YbPd2Si2 (I4/mmm): theory against experiment

Band gap
- lab: 0 eV (ThCr2Si2 type, a metal, no gap)
- calculated, r2SCAN+rVV10: 0.00 eV
- calculated, HSE: 0.00 eV
- calculated, r²SCAN: 0.00 eV

Lattice constant c
- lab: 9.872 Å (tetragonal ThCr2Si2-type, ceramic)
- calculated, r²SCAN: 9.751 Å

Lattice constant a
- lab: 4.093 Å (tetragonal ThCr2Si2-type, ceramic)
- lab: 4.099 Å (ThCr2Si2 type)
- calculated, r²SCAN: 4.134 Å